DFT (LDA) predicts that MgYNO (P4/mmm) (remark: without LO-TO splitting) has a maximum zone-center phonon frequency (no LO-TO splitting) of 531 cm-1. DFT (r2SCAN) gives Ge₇C (Amm2) (remark: without LO-TO splitting) a maximum zone-center phonon frequency (no LO-TO splitting) of 534 cm-1. DFT (r2SCAN) predicts that gallium arsenide (P4₂/mnm) (remark: without LO-TO splitting) has a maximum zone-center phonon frequency (no LO-TO splitting) of 282 cm-1. Experiment gives GaAs (F-43m) a highest zone-centre phonon of 268.2 cm⁻¹ (far-infrared ellipsometry). DFT (r2SCAN) gives Ga₄P₂AsSb (P4̄m2) (remark: without LO-TO splitting) a maximum zone-center phonon frequency (no LO-TO splitting) of 359 cm-1. DFT-PBEsol predicts that rock-salt barium oxide (Fm3̄m) (at 2 GPa) (remark: without LO-TO splitting) has a maximum zone-center phonon frequency (no LO-TO splitting) of 94 cm-1. In the lab, BaO (Fm-3m) at ambient pressure shows a highest zone-centre phonon of 146 cm⁻¹ (infrared TO mode). PET-OMat-S (machine-learned potential) gives Ba₂Sr₂Pd (P4/mmm) (remark: without LO-TO splitting) a maximum zone-center phonon frequency (no LO-TO splitting) of 116 cm-1. DFT-PBEsol gives Mg₄TaNbN₆ (Cm) (at 5 GPa) (remark: without LO-TO splitting) a maximum zone-center phonon frequency (no LO-TO splitting) of 827 cm-1. PET-OMAD-S (machine-learned potential) gives Sc₂InAlN₄ (R3̄m) (remark: without LO-TO splitting) a maximum zone-center phonon frequency (no LO-TO splitting) of 666 cm-1. hybrid DFT (HSE06) predicts that Zn₃Se₂Te (Imm2) (remark: without LO-TO splitting) has a maximum zone-center phonon frequency (no LO-TO splitting) of 213 cm-1. PET-OMat-S (machine-learned potential) predicts that Ti₂MnRu (Fm3̄m) (remark: without LO-TO splitting) has a maximum zone-center phonon frequency (no LO-TO splitting) of 273 cm-1. PET-MAD-S 1.6 (machine-learned potential) predicts that Rb₂LiAlF₆ (P3̄m1) (-3% biaxial strain in the (11-20) plane, other dimensions held) (remark: without LO-TO splitting) has a maximum zone-center phonon frequency (no LO-TO splitting) of 766 cm-1. MACE-MPA-0 (machine-learned potential) predicts that Ti₅Pd (Cmmm) (+3% uniaxial strain along [100]) (remark: without LO-TO splitting) has a maximum zone-center phonon frequency (no LO-TO splitting) of 210 cm-1. DFT-PBEsol predicts that L12 FePd₃ (remark: without LO-TO splitting) has a maximum zone-center phonon frequency (no LO-TO splitting) of 226 cm-1. PET-MAD-S 1.6 (machine-learned potential) predicts that HfNbMo₂C₄ (Cmmm) (remark: without LO-TO splitting) has a maximum zone-center phonon frequency (no LO-TO splitting) of 734 cm-1. DFT (r2SCAN) gives Ir2Rh2Cu (Cm) (at 10 GPa) (remark: without LO-TO splitting) a maximum zone-center phonon frequency (no LO-TO splitting) of 241 cm-1. r²SCAN+rVV10 gives Sn2TiTe6 (C2/m) (remark: without LO-TO splitting) a maximum zone-center phonon frequency (no LO-TO splitting) of 229 cm-1. PET-OMat-S (machine-learned potential) predicts that AgAl5 (P-3m1) (remark: without LO-TO splitting) has a maximum zone-center phonon frequency (no LO-TO splitting) of 315 cm-1. DFT-PBEsol gives CsInBr₂ (R3̄m) (+2.25% biaxial strain in the (0001) plane, other dimensions held) (remark: without LO-TO splitting) a maximum zone-center phonon frequency (no LO-TO splitting) of 82 cm-1. HSE06+D3(BJ) predicts that ZrTiSe₄ (P2/m) (remark: without LO-TO splitting) has a maximum zone-center phonon frequency (no LO-TO splitting) of 309 cm-1. DFT-PBEsol gives GdSnN (P4/nmm) (at 0.5 GPa) (remark: without LO-TO splitting) a maximum zone-center phonon frequency (no LO-TO splitting) of 530 cm-1. DFT-PBEsol gives FeNi3Al4 (P4/mmm) (remark: without LO-TO splitting) a maximum zone-center phonon frequency (no LO-TO splitting) of 371 cm-1. PET-OMat-S (machine-learned potential) predicts that magnesium germanium nitride (I4̄2d) (at 6 GPa) (remark: without LO-TO splitting) has a maximum zone-center phonon frequency (no LO-TO splitting) of 743 cm-1. r²SCAN+D3(BJ) gives Mg₂In₂S₃Te₂ (P3̄m1) (remark: without LO-TO splitting) a maximum zone-center phonon frequency (no LO-TO splitting) of 395 cm-1. DFT (r2SCAN) predicts that chalcopyrite CdGeAs2 (I-42d) (+3% uniaxial strain along [110]) (remark: without LO-TO splitting) has a maximum zone-center phonon frequency (no LO-TO splitting) of 261 cm-1. Experimentally, CdGeAs2 (I-42d) has a highest zone-centre phonon of 274 cm⁻¹ (at room temperature, by Raman scattering, on a slice of an ingot). MACE-MPA-0 (machine-learned potential) gives CaSb₂ZrO₆ (R3) (remark: without LO-TO splitting) a maximum zone-center phonon frequency (no LO-TO splitting) of 656 cm-1. DFT (r2SCAN) predicts that Hg₂ZnSe₂Te (I4̄m2) (remark: without LO-TO splitting) has a maximum zone-center phonon frequency (no LO-TO splitting) of 184 cm-1. hybrid DFT (HSE06) predicts that HfScZnGa (F4̄3m) (remark: without LO-TO splitting) has a maximum zone-center phonon frequency (no LO-TO splitting) of 233 cm-1. hybrid DFT (HSE06) predicts that HfTaV₄ (F4̄3m) (remark: without LO-TO splitting) has a maximum zone-center phonon frequency (no LO-TO splitting) of 235 cm-1. hybrid DFT (HSE06) predicts that VW (Fd-3m) (+0.75% biaxial strain in the (111) plane) (remark: without LO-TO splitting) has a maximum zone-center phonon frequency (no LO-TO splitting) of 304 cm-1. DFT (r2SCAN) predicts that MnRe3Ga4Si4 (I4mm) (+3% uniaxial strain along [110], other dimensions held) (remark: without LO-TO splitting) has a maximum zone-center phonon frequency (no LO-TO splitting) of 438 cm-1. DFT-PBEsol predicts that TiNbCoSi₂ (I4̄m2) (at 5 GPa) (remark: without LO-TO splitting) has a maximum zone-center phonon frequency (no LO-TO splitting) of 579 cm-1. DFT-PBEsol gives RbCsCd₂As₂ (P3̄m1) (on the lattice of RbCsZn2As2) (remark: without LO-TO splitting) a maximum zone-center phonon frequency (no LO-TO splitting) of 272 cm-1.